DFT results

Calculations on LaBi₇Ti₆O₂₄ (space group P1, No. 1) with an independent-particle absorption spectrum (r2SCAN, shifted to HSE06's gap) yield a calculated optical absorption edge minus bandgap of 0.46 eV, a Δn(589 nm) of 0.056 and a RI at 589 nm of 2.40. Calculations on InGeTe₃ (space group P-31m, No. 162) with an independent-particle absorption spectrum (r2SCAN, shifted to HSE06's gap) yield a calculated optical absorption edge minus bandgap of 0.81 eV, a Δn(589 nm) of 1.179 and a RI at 589 nm of 4.48. Calculations on Sr₂Al₂O₅ (space group Pbca, No. 61) (gap: HSE06, wavelength: 589, thickness: 500) with an independent-particle absorption spectrum (r2SCAN, shifted to HSE06's gap) yield a calculated optical absorption edge minus bandgap of 0.39 eV, a RI at 589 nm of 1.73 and a Δn(589 nm) of 0.019. With an independent-particle absorption spectrum (r2SCAN, shifted to HSE06's gap), we obtain for orthorhombic CaHfO₃ (space group Pnma, No. 62) (gap: HSE06, wavelength: 589, thickness: 500) a calculated optical absorption edge minus bandgap of 0.13 eV, a RI at 589 nm of 1.99 and a Δn(589 nm) of 0.016. Calculations on wurtzite MgS with an independent-particle absorption spectrum (r2SCAN+rVV10, shifted to G0W0's gap) yield a calculated optical absorption edge minus bandgap of 0.07 eV. Calculations on chalcopyrite BeGeP₂ with an independent-particle absorption spectrum (r2SCAN, shifted to HSE06's gap) yield a calculated optical absorption edge minus bandgap of 1.27 eV. With DFT (r2SCAN), we obtain for La₂Fe₂S₅ (space group Cmc2₁, No. 36) (gap: own, wavelength: 589, thickness: 500) a calculated optical absorption edge minus bandgap of 0.00 eV, a RI at 589 nm of 2.93 and a Δn(589 nm) of 0.484. With an independent-particle absorption spectrum (r2SCAN+rVV10, shifted to HSE06's gap), we obtain for CsAs₂Te₄ (space group P1, No. 1) a calculated optical absorption edge minus bandgap of 0.33 eV, a Δn(589 nm) of 0.679 and a RI at 589 nm of 3.90. With an independent-particle absorption spectrum (r2SCAN, shifted to G0W0's gap), we obtain for CaTi₂SnO₆ (space group Pmn2₁, No. 31) (gap: G0W0, wavelength: 633, thickness: 500) a calculated optical absorption edge minus bandgap of 0.54 eV, a RI at 633 nm of 2.41 and a Δn(633 nm) of 0.155. Calculations on rhombohedral MoS₂ with an independent-particle absorption spectrum (r2SCAN, shifted to HSE06's gap) yield a calculated optical absorption edge minus bandgap of 0.73 eV, a Δn(589 nm) of 2.007 and a RI at 589 nm of 4.58. When it is measured, the refractive index is 4.12 (3-layer polytype, at 1520 nm, in the basal plane, s-SNOM imaging of waveguide modes). When MoS2 (layered, uniaxial, P63/mmc) is measured, the size of the birefringence is 1.34 (at 1550 nm, optically negative, spectroscopic ellipsometry). With an independent-particle absorption spectrum (r2SCAN, shifted to G0W0's gap), we obtain for Si₂BP (space group I-42d, No. 122) a calculated optical absorption edge minus bandgap of 2.06 eV, a Δn(589 nm) of 0.091 and a RI at 589 nm of 3.33. Calculations on Tl₂CdGeTe₄ (space group I-42m, No. 121) (gap: HSE06, wavelength: 589, thickness: 500) with an independent-particle absorption spectrum (r2SCAN, shifted to HSE06's gap) yield a calculated optical absorption edge minus bandgap of 0.44 eV, a RI at 589 nm of 3.95 and a Δn(589 nm) of 0.531. Calculations on Zn₂SiO₄ (space group R-3, No. 148) (gap: own, wavelength: 589, thickness: 500) with DFT (r2SCAN) yield a calculated optical absorption edge minus bandgap of 0.35 eV, a calculated Kane energy at the minimum direct band gap of 0.00 eV, a RI at 589 nm of 1.76 and a Δn(589 nm) of 0.022. Experimentally, Zn2SiO4 (R-3) has a refractive index of 1.691 (willemite, at 589 nm) and a size of the birefringence of 0.03 (willemite, at 589 nm). With an independent-particle absorption spectrum (r2SCAN+D4, shifted to HSE06's gap), we obtain for SiAs₂ (space group Pnma, No. 62) a calculated optical absorption edge minus bandgap of 0.17 eV, a Δn(589 nm) of 0.315 and a RI at 589 nm of 3.62.